{"formula": "SrCaGa6", "sg": "I-4m2", "xc": "r2SCAN+rVV10", "mean atomic volume [A^3/atom]": 21.3}
{"formula": "Au1 Cu1 Se4", "sg": "P2₁/m, no. 11", "xc": "r2SCAN meta-GGA", "static dielectric constant ε0": 17.8}
{"formula": "Al1 Si2 Y2", "sg": "Immm, no. 71", "xc": "r2SCAN meta-GGA", "mean atomic volume [A^3/atom]": 20.4, "observed": "volume 20.17 Å³/atom (diffraction)"}
{"formula": "Ga1 Ru1 Y4", "sg": "P2₁/m, no. 11", "xc": "r2SCAN, from the Fermi surface", "⟨ħω_p⟩ [eV]": 2.03}
{"formula": "HfNb4SnC4", "sg": "R-3m", "xc": "DFT (PBEsol)", "density ρ [g/cc]": 9.08, "N(EF) [per eV per atom]": 0.34}
{"formula": "YTeSe", "sg": "P4/nmm", "xc": "r2SCAN meta-GGA", "spectral width of the transparent region above the lowest plasmon frequency [eV]": 0.00, "width of the spectral range with hyperbolic behavior [eV]": 1.61, "chroma √(a*² + b*²)": 17, "CIE 1976 lightness (L*)": 57, "redness (a*)": 17, "b* value": -2}
{"formula": "Ba2 La1 Nb1 O6", "sg": "P2₁/c, no. 14", "xc": "r2SCAN meta-GGA", "density ρ [g/cc]": 6.18, "atomization energy per atom [eV/atom]": 6.44}
{"formula": "Mn2ZnAs2", "sg": "P42/nmc", "xc": "r2SCAN meta-GGA", "electron effective mass [m₀]": 1.19}
{"formula": "Be1 Se2 Zn1", "sg": "Cm, no. 8", "xc": "HSE06 hybrid DFT", "theoretical smallest direct gap [eV]": 3.41, "density ρ [g/cc]": 4.82, "signed distance to the hull of all other phases (positive above) [meV atom⁻¹]": 24}
{"formula": "Ca1 Pb1 Zn1", "sg": "P6₃mc, no. 186", "xc": "r2SCAN meta-GGA", "mean atomic volume [A^3/atom]": 24.8}
{"formula": "Cd3 Mg3 Sc2", "sg": "R3m, no. 160", "xc": "DFT (PBEsol)", "density ρ [g/cc]": 5.03, "N(EF) [per eV per atom]": 0.42}
{"formula": "NaPb3SbS5", "sg": "P1", "xc": "HSE06 hybrid DFT", "theoretical smallest direct gap [eV]": 1.39}